Simulation summary

HSE12 run on Na2ZrGe2O7 [P-1], F substituting for O (site 4 of 7), 1 in 14 (remark: doubtful: differences from other cells or methods may come from unequal k-meshes, smearings or other settings) finished: maximum spin magnetic moment on a single atom = 0.357 Bohr magnetons
r2SCAN run on tetragonal Al3IrRh2 [P4/mmm] finished: calculated bandgap = 0.0 eV
HSE06 run on tetragonal FeKO2 [I-42d], Mn_Fe center, 1/8 substitution finished: substitutional energy = 0.3 eV
vdW-DF run on trigonal TaTiW [P3m1] (remark: doubtful: it includes the strain energy of another functional's geometry) finished: E_f = 0.0 eV atom⁻¹
HSE06 run on Mg3HgSe4 [P-43m] finished: bulk modulus = 50 GPa
evGW@r2SCAN run on tetragonal Al2CaS4 [I422] finished: calculated largest eigenvalue gap in the neighborhood of the Fermi level = 5.673 eV, calculated energy gap between occupied and unoccupied states = 5.673 eV [measured: Al2CaS4 (Fddd): band gap 4.63 eV (single crystal, 300 K, optical energy gap)]
LDA run on rhombohedral As6Mn4S3 [R3m], Si_As center (site 2 of 4), 1/12 substitution (remark: doubtful: it includes the strain energy of another functional's geometry) finished: substitutional energy = 0.0 eV
r2SCAN+rVV10 run on InGaSe2 [P-6m2], Pb substituting for Ga (next to 1 In and 3 Se), 1 in 12 (remark: doubtful: it includes the strain energy of another functional's geometry) finished: substitutional energy = 1.3 eV
PBEsol run on monoclinic As2Ga6PSb3 [Cm] finished: E_f = -0.2 eV atom⁻¹
HSE12s run on hexagonal AgHf6Sb2 [P-62m], (10-10) slab, slab thickness = 20.0 Å (remark: doubtful: it includes the strain energy of another functional's geometry) finished: surface energy per unit area = 1.8 J/m2
r2SCAN run on tetragonal Mg4Rh5Sc [P4/mmm], (110) slab, slab thickness = 4.4 Å finished: surface energy per unit area = 1.7 J/m2
PBEsol run on orthorhombic Ca2Zn3 [Immm] finished: bulk modulus = 45 GPa
HSE06 run on SrZn2InGa [I4mm], (100) surface, 6.6 Å film (remark: doubtful: it includes the strain energy of another functional's geometry) finished: surface energy per unit area = 0.9 J/m2
r2SCAN run on rhombohedral BaH4Ti [R-3m], (11-20) slab, slab thickness = 6.9 Å finished: slab thickness d between the centres of the outermost atoms = 6.262 angstrom, closest atom–atom distance = 1.831 angstrom
GAM run on tetragonal Ge2Ni3Pt [P4mm] finished: near-Fermi-level density of states (DOS, window half-width ≈ 0.4 eV) = 0.279 states/eV per atom
optB88-vdW run on Sn5Te6 [C2/m], Sb substituting for Sn (site 1 of 3), 1 in 15 finished: near-Fermi-level density of states (DOS, window half-width ≈ 0.4 eV) = 0.500 states/eV per atom
BLYP run on monoclinic CoNiZr2 [P21/m], Al_Co center, Al doping level: 25% finished: near-Fermi-level density of states (DOS, window half-width ≈ 0.4 eV) = 0.825 states/eV per atom
WC run on tetragonal AgAlGeO4 [I-4], Pb_Al center, 1/5 substitution (remark: doubtful: it includes the strain energy of another functional's geometry) finished: substitutional energy = 6.1 eV
LDA run on monoclinic CaCd2Cs2S4 [C2/m], (010) slab, slab thickness = 6.3 Å (remark: doubtful: the cell's symmetry or starting geometry may have kept it from a lower structure) finished: ionization potential = 3.8 eV
r2SCAN run on tetragonal MgN2Sn [I-42d], (110) slab, slab thickness = 3.4 Å finished: surface energy per unit area = 1.6 J/m2
PBEsol run on Na3VF6 [P21/c], Hg substituting for Na (7-fold site), 8.33% Hg finished: net spin magnetic moment per cell = 7 Bohr magnetons, maximum spin magnetic moment on a single atom = 1.421 Bohr magnetons
PBEsol run on Mg14MnGa [P-6m2], neutral Ga-on-Mg antisite (next to 1 Ga, 10 Mg and 1 Mn), 48-atom cell finished: near-Fermi-level density of states (DOS, window half-width ≈ 0.4 eV) = 0.455 states/eV per atom, spin polarization ratio near the Fermi energy = -22.14 %, maximum spin magnetic moment on a single atom = 3.832 Bohr magnetons
r2SCAN+rVV10 run on orthorhombic MoSe3TeW [Pmm2] finished: calculated largest eigenvalue gap in the neighborhood of the Fermi level = 0.790 eV, calculated energy gap between occupied and unoccupied states = 0.790 eV
HSE06 run on orthorhombic Cr2MnO8Ta [Cmmm], (100) slab, slab thickness = 9.5 Å (remark: not the ground state) finished: ionization potential = 6.7 eV
TM run on tetragonal NbPd8 [I4/mmm], (100) slab, slab thickness = 16.5 Å (remark: doubtful: it includes the strain energy of another functional's geometry) finished: surface energy per unit area = 2.3 J/m2
r2SCAN run on cubic AgGaLaSc [F-43m], (110) slab, slab thickness = 10.1 Å finished: average nearest-neighbor distance = 2.945 angstrom, slab thickness d between the centres of the outermost atoms = 8.431 angstrom, closest atom–atom distance = 2.818 angstrom
r2SCAN run on rhombohedral Ag8Cu [R-3], (0001) slab, slab thickness = 13.8 Å finished: calculated bandgap = 0.0 eV
PBEsol run on tetragonal Co5Pd [P4/mmm], Cu_Co center (site 3 of 3), Cu doping level: 5% finished: near-Fermi-level density of states (DOS, window half-width ≈ 0.4 eV) = 1.036 states/eV per atom, spin polarization ratio near the Fermi energy = -66.68 %, net spin magnetic moment per cell = 33.71 Bohr magnetons, maximum spin magnetic moment on a single atom = 1.829 Bohr magnetons
HSE06 run on M-type GdTaO4 [C2/c], (110) surface, 9.6 Å film finished: magnetic moment = 1.2 μ_B/atom
PBEsol run on χ-Co3W finished: atomic volume = 11 Å³ per atom [measured: volume 11.69 Å³/atom (diffraction)]
r2SCAN+rVV10 run on triclinic BrClCo2Se2 [P-1] finished: atomic volume = 20 Å³ per atom
vdW-DF-cx run on orthorhombic Cu2GeHgS2Te2 [Fmm2], Mg_Cu center, 1/8 substitution finished: near-Fermi-level density of states (DOS, window half-width ≈ 0.4 eV) = 0.155 states/eV per atom